Calculated properties

| Formula | Symmetry | System | Functional | Remark | Result | experiment |
|---|---|---|---|---|---|---|
| Cd5ZnTe6 | R3 | Sb substituting for Te (site 3 of 4), 1 in 12 | DFT-HSE06 | doubtful | theoretical max. energy gap near EF 1.300 eV; net spin magnetization integrated over the cell 0.000 μB; largest local magnetic moment (spin contribution) 0.000 μB | - |
| LuAgTe₂ | P-42₁m, tetragonal | (100) facet, 6.9 Å thick film | DFT-PBEsol | - | electron affinity χ 4.16 eV | - |
| Cs3LaI6 | P42/m | Se substituting for I (5-fold site), 1 in 24 | r²SCAN+D4 | doubtful: it includes the strain energy of another functional's geometry | substitution energy E_sub 2.26 eV | - |
| rubidium lithium molybdate | Cc, monoclinic | point defect Cd_Li, 1-in-4 replacement | DFT-PBEsol | - | substitution energy E_sub 4.04 eV | - |
| Cs₂TeCl₄I₂ | I4/mmm, tetragonal | point defect Vac_Te×, 36 atoms per supercell, pure elements as reference | PET-OMat-S+D3(BJ) (machine-learned potential) | - | ΔEf 4.72 eV | - |
| Mo₃Al₂C | P4₁32, cubic | (001) facet, 6.8 Å thick film | r²SCAN+SOC | - | vacuum work function 4.31 eV | - |
| bismuth disulfide | C2/m, monoclinic | - | rMS-RPBEl | - | theoretical band-gap energy 1.34 eV | optical gap 1.1 eV (at an unstated temperature, by UV-Vis-NIR spectroscopy) |
| CdAs2 | P41212 | (100) surface, 8.4 Å film | DFT-HSE06 | - | theoretical band-gap energy 0.63 eV | bulk CdAs2 (I4122): band gap 1.0 eV (298 K) |
| Fe₂Co₂PtNi | P-3m1, trigonal | (10-10) facet, 14.0 Å thick film | DFT-PBEsol | - | mean nearest-neighbour distance 2.369 Å; film thickness (nucleus to nucleus) 12.63 Å; smallest interatomic separation 2.244 Å | - |
| hcp aluminum | P6₃/mmc, hexagonal | point defect Pb_Al, 1-in-48 replacement | DFT (LDA) | doubtful: it includes the strain energy of another functional's geometry | substitution energy E_sub 1.41 eV | - |
| shandite Ni₃Pb₂S₂ | - | point defect Zn_Ni, 1-in-12 replacement | optPBE-vdW | - | theoretical gap between the highest occupied and lowest unoccupied levels 0.000 eV | - |
| Ba₂ScBiO₆ | R-3, rhombohedral | - | MACE-MPA-0 (machine-learned potential) | - | mean atomic volume 15.3 Å³/atom | - |